{"formula": "cubic aluminum monophosphide", "case": "(001) plane strained biaxially by +1.5%", "xc": "GW (G0W0 from PBEsol)", "calculated min. direct gap [eV]": 3.733, "experiment": "unstrained AlP (zincblende, F-43m): smallest direct gap 3.62 eV (300 K, excitonic gap, photoluminescence)"}
{"formula": "monoclinic GaY2BN4", "sg": "Pm", "xc": "PBEsol", "calculated min. direct gap [eV]": 1.839}
{"formula": "MnFe4", "sg": "I4/mmm", "case": "+2% biaxial strain in the (001) plane", "xc": "WC", "remark": "doubtful", "electronic DOS in a window of about ±0.2 eV centered on the Fermi energy [states/eV per atom]": 0.997, "spin polarization near the Fermi level [%]": 3.63, "largest atomic spin magnetic moment [μ_B]": 2.478}
{"formula": "monoclinic NaOH", "sg": "P21/m", "xc": "r2SCAN", "V/N [A^3/atom]": 10.5, "experiment": "volume 10.98 Å³/atom (diffraction)"}